| Formula | Space group | Case | Method | Remark | Result | experiment |
|---|---|---|---|---|---|---|
| fluorite calcium fluoride | - | - | HSE | without LO-TO splitting | highest zone-center phonon frequency 318 cm⁻¹ | highest zone-centre phonon = 323 cm⁻¹ (fluorite, single crystal, 300 K, Raman spectroscopy) |
| orthorhombic zinc silicon nitride | - | - | B3LYP | - | theoretical least direct gap 5.44 eV | - |
| cubic AuIn2 | #225 | - | RPBE | - | isotropic shear modulus 16.6 GPa; isotropic Young's modulus 44.5 GPa; isotropic Poisson's ratio 0.336; elastic constant C11 66.0 GPa; elastic constant C12 35.0 GPa; elastic constant C13 35.0 GPa | - |
| zinc blende cadmium telluride | - | cell and ions relaxed in r2SCAN+rVV10 | HSE | on the structure from r²SCAN+rVV10 | electronic permittivity 7.04 | electronic permittivity = 7.2 (cubic) |
| rock salt tin telluride | - | - | r²SCANh | - | elastic constant C33 128 GPa; elastic constant C44 18.1 GPa; elastic constant C66 18.1 GPa | C44 = 9.69 GPa (298 K) |
| fluorite-type barium fluoride | - | - | LAK | - | bulk modulus 64 GPa | bulk modulus = 58.1 GPa (298 K, ultrasonic pulse superposition) |
| zinc blende indium antimonide | - | cell and ions relaxed in r2SCAN+rVV10 | DD-r²SCANH | without spin–orbit coupling, which may invert its bands | theoretical band gap 0.35 eV | band gap = 0.17 eV (sphalerite, 300 K, direct) |
| monoclinic Ba2ZnV2O8 | #14 | structure relaxed at the r²SCAN level | PBEsol-1/2 | - | theoretical least direct gap 4.51 eV | - |
| KTaO3 | Pm-3m | - | r²SCANh | of the electrons alone, at long wavelengths | refractive index 2.15; birefringence 0.000 | refractive index = 2.24 (cubic perovskite, at 633 nm, 298 K) |
| H3PO4 | P21/c | - | optB88-vdW | - | theoretical least direct gap 5.90 eV | - |
| trigonal barium magnesium niobate | #164 | - | r²SCAN+rVV10 | - | formation energy -3.29 eV per atom | - |
| triclinic TlInP2Se6 | #2 | - | r²SCAN | - | lattice constant a 6.530 Å; lattice constant b 7.838 Å; lattice constant c 12.259 Å; cell angle α 101.48 degrees; cell angle β 93.61 degrees; cell angle γ 111.84 degrees | - |